formula  space group  case  functional  remark  theoretical VBM–CBM gap [eV]  experimental value
GaMgPdPt  No. 47  -  HSE12s+SOC  -  0.00  -
CrPt4V  No. 47  -3% uniaxial strain along [010]  AM05  -  0.00  -
Zn6Te5S  Cm  +2% biaxial strain in the (001) plane  HSE06+D3(BJ)  -  1.17  -
ordered Mg0.5Zn0.5GeAs2  No. 82  on the lattice of MgZnSi2As4  HSE12s  -  1.39  -
chalcopyrite AgGaSe2  -  -  r²SCANh  -  1.40  band gap 1.8 eV
AgMgPd2  No. 12  -  PBEsol  -  0.00  -
2-MnP4  -  +2% biaxial strain in the (010) plane, other dimensions held  PBEsol  -  0.40  unstrained MnP4 (monoclinic 8-layer (8L), C2/c): band gap 0.28 eV (single crystal, thermal gap, twice the resistivity activation energy, resistivity vs temperature)
ordered In0.2Al0.8P  No. 160  at 4.5 GPa  r2SCAN  -  1.27  -
Se2S  C2  -  HSE06+D3(BJ)  -  2.11  -
O6Sr3Y2  No. 139  on the lattice of Sr3Sc2O6  HSE06  -  4.43  -
CaSiZn  No. 74  on the lattice of CaAlSi  PBEsol  -  0.00  -
NY  No. 194  -  LDA  -  0.62  NY (Fm-3m): band gap 1.5 eV
RhV  No. 221  on the lattice of VCo  PBEsol+DMFT  -  0.00  -
YAuOS  R-3m  -  HSE06  doubtful  0.61  -
MnS8Ta3  No. 166  -  HSE06  -  0.00  -
epsilon-Ti2N  P42/mnm  -  r2SCAN  -  0.00  -
ordered Sn0.125Si0.875  No. 8  -  M06-2X  -  2.57  -
NaMoTl2F6  Fm-3m  -1% biaxial strain in the (111) plane  HSE06  -  2.75  -
MoS4Sn  No. 6  -  HISS+SOC  -  0.00  -
GaAl2N3  P3m1  -3% uniaxial strain along [0001]  r²SCAN0  -  5.48  GaAl2N3 (alloy, P63mc): band gap 4.87 eV (film, optical transmittance and reflectance)
BrLaS  No. 59  on the lattice of DySBr  HSE06+D3(BJ)  -  3.21  -
AgAuBaGe2  No. 22  -  PBEsol  -  0.00  -
PPt5Zn  No. 123  -  HSE06  -  0.00  -
CrTa4  No. 166  on the lattice of V4Cr  HSE06  -  0.00  -